Simulation summary

SrTiO3 (Amm2), -0.8% uniaxial strain along [100] / r2SCAN meta-GGA / volume: 11.9 Å³ per atom; vs expt.: unstrained SrTiO3 (Pm-3m): volume 11.85 Å³/atom (diffraction)
cubic Li₃Bi, -1.5% axial strain in the [111] direction / PBE+D3(BJ) / volume: 17.4 Å³ per atom
SrAl₂Te₄ (I422) / rev-vdW-DF2 / volume: 33.4 Å³ per atom
tetragonal PbTiO3 (P4mm), -1.2% biaxial strain in the (100) plane / DFT (PBE) / volume: 13.8 Å³ per atom; vs expt.: unstrained PbTiO3 (P4mm): volume 12.66 Å³/atom (90 K, diffraction)